With DFT (r2SCAN), we obtain for ZnAl4ON4 (R3m) a bulk modulus B of 198 GPa.
With DFT (r2SCAN), we obtain for MoGe₂ (P6₂22) a bulk modulus B of 178 GPa.
Calculations on trigonal BaSi₂ with r²SCAN+rVV10 yield a bulk modulus B of 57 GPa. In the lab, BaSi2 (Pnma) shows a bulk modulus of 27.9 GPa.
With DFT (PBEsol), we obtain for CoNiSi4 (P4/mmm) a bulk modulus B of 183 GPa.
Calculations on CaV₂O₄ (P1̄) with r²SCAN+U yield a bulk modulus B of 131 GPa.
With DFT (r2SCAN), we obtain for La₂MgO₄ (Pbcm) a bulk modulus B of 117 GPa.
Calculations on PbV₂O₇ (Pa3̄) with DFT (r2SCAN) yield a bulk modulus B of 51 GPa.
With DFT (r2SCAN), we obtain for Na₃Ti₄O₈ (R3̄m) a bulk modulus B of 105 GPa.